{"compound": "ScMgGdO4", "space_group": "Pnma, No. 62", "method": "r2SCAN", "remark": "the magnetic order is undecided", "magnetization M [μB per atom]": 0.00}
{"compound": "GaCa3As3", "space_group": "Pnma, No. 62", "method": "r2SCANh", "atomic volume [A^3/atom]": 24.5}
{"compound": "Cd2AuAg", "space_group": "Fm-3m, No. 225", "method": "r2SCAN", "atomic volume [A^3/atom]": 18.7, "measured": "volume 18.35 Å³/atom (diffraction)"}
{"compound": "Pb4Se3S", "space_group": "P4/mmm, No. 123", "method": "r2SCAN+rVV10", "shear modulus [GPa]": 31, "Young's modulus of elasticity [GPa]": 78}
{"compound": "Pd20Te7", "space_group": "R-3", "system": "(0001) surface", "method": "r2SCAN+rVV10", "surface formation energy [J/m2]": 1.15}
{"compound": "lisiguangite (PtCuBiS3)", "method": "r2SCAN+rVV10", "shear modulus [GPa]": 27, "Young's modulus of elasticity [GPa]": 73}
{"compound": "spinel CdCr2O4", "space_group": "Fd-3m", "method": "HSE06 with independent particles", "HSE06 Abbe number": 27.5, "independent-particle optical dielectric constant from the HSE06 band structure": 4.16, "linear absorption coefficient at a wavelength of 193 nm from HSE06 hybrid-functional bands [per μm]": 39.29, "measured": "electronic permittivity 4.6 (cubic spinel, single crystal, infrared reflectivity fit)"}
{"compound": "AlBiTeO6", "space_group": "P312, No. 149", "method": "r2SCAN", "bulk modulus B_0 [GPa]": 156}
{"compound": "chalcopyrite GaInP2", "method": "r2SCAN+rVV10", "mass density [g cm⁻³]": 4.53, "energy relative to competing phases [meV/atom]": 10, "E_coh [eV atom⁻¹]": 3.62}
{"compound": "Sc5Sb4Se", "space_group": "Immm, No. 71", "method": "r2SCAN+rVV10", "shear modulus [GPa]": 46, "Young's modulus of elasticity [GPa]": 114}
{"compound": "PtFe8", "space_group": "I4/mmm, No. 139", "method": "r2SCAN", "calculated energy gap [eV]": 0.00}
{"compound": "Y6CN2", "space_group": "C2/m, No. 12", "method": "isotropic Eliashberg theory in r2SCAN", "isotropic Eliashberg T_c (r2SCAN) [K]": 0.0}